Calculated properties

Formula, Space group, System, Functional, Remark, Conduction-band effective mass [m₀], experiment
Pb₂ZrTiO₆ (lead zirconium titanium oxide), "I4mm, #107", -2% biaxial strain in the (001) plane, PBEsol, doubtful, 0.86, -
YNbO4, P-4m2, at 12 GPa, revPBE, doubtful, 0.62, -
BaSnO₂ (barium tin oxide), "P4/nmm, #129", -, LDA, -, 0.88, -
Mo₄SSe₇, "P3m1, #156", +0.5% biaxial strain in the (0001) plane, GFN1-xTB (tight binding), doubtful: it relaxed to a cell whose proportions differ from the given one's by over 8%, 0.88, -
α-N₄Si₃, "P31c, #159", -1% biaxial strain in the (11-20) plane, PBEsol, -, 0.68, "N4Si3 (amorphous): electron mass = 0.5 m_e (film, approximate value)"
polar orthorhombic O₂Zr, -, -, LAK, doubtful, 2.04, -
MoO₉Te₂, "Cmmm, #65", -, PBEsol, -, 0.37, -
NaBiO₂ (sodium bismuth oxide), "C2/m, #12", -, PBE, -, 0.51, -
GeSi₃, "P3m1, #156", -, revPBE, -, 0.29, -
Ta₂O₅ (tantalum oxide), "Pmm2, #25", +2.4% biaxial strain in the (001) plane, PW91, -, 0.54, -
fresnoite (Ba₂O₈Si₂Ti), -, +1.5% biaxial strain in the (001) plane, PBE, doubtful, 3.16, -
B₆N₅P, "Cm, #8", +1.2% biaxial strain in the (001) plane, PBE, -, 0.46, -
S₃SeZn₄, "Pm, #6", "+1.5% uniaxial strain along [001], other dimensions held", PBEsol, -, 0.15, -
TiSiC2, P3m1, -, revPBE, -, 0.95, -
Na₅LiF₆ (sodium lithium fluoride), "P3̄m1, #164", -, r²SCAN, -, 0.64, -
K2ZnZrS4, F-43m, -, PBE, -, 0.50, -
Cu₂InAlO₄ (copper indium aluminum oxide), "C2/m, #12", -0.5% biaxial strain in the (010) plane, PBEsol, -, 0.52, -
defect chalcopyrite CdGa2Se4, I-4, -1.5% biaxial strain in the (001) plane, PBEsol+D3, -, 0.13, "unstrained CdGa2Se4 (I-4): electron mass = 0.14 m_e (single crystal, 13 K, analysis of measured exciton spectra)"
BIn₃N₆Sc₂, "Cm, #8", -, PBE, -, 0.21, -
24R-CSi, -, +0.75% uniaxial strain along [11-20], PBE, -, 0.45, "unstrained CSi (alpha, wurtzite, P63mc): electron mass = 0.6 m_e (300 K)"
LuZrNO2, Pmma, -, PBE, -, 0.30, -
AlGa2P3, I-4m2, +3% biaxial strain in the (001) plane, mBJ, -, 0.37, -
β-quartz GeO2, P6222, -, TPSS, -, 0.38, -
Y₂ScGaO₆ (yttrium scandium gallium oxide), "R3, #146", -, r²SCAN, -, 0.53, -
GeMgN₂, "P3m1, #156", -, LAK, -, 0.17, -
Sr₂PbTiO₆ (strontium lead titanium oxide), "P4mm, #99", +0.5% uniaxial strain along [100], PBE, -, 0.30, -
InGa3N4, P3m1, -3% uniaxial strain along [0001], mBJ, -, 0.22, -
TiO₂ (titanium oxide), "Fd3̄m, #227", -1.2% biaxial strain in the (001) plane, PBE+U, -, 1.14, "unstrained TiO2 (anatase, I41/amd): electron mass = 1 m_e (approximate)"
BaNi2Sb2O8, R3, -, TPSS, -, 0.37, -
Be₂GeLi₂S, "P4mm, #99", -, mBJ, doubtful, 0.57, -
Al₃AsPSb, "Imm2, #44", -, r2SCAN+rVV10, doubtful, 0.34, -
SeTe₂Y₂, "P6̄m2, #187", -, r²SCAN, -, 0.91, -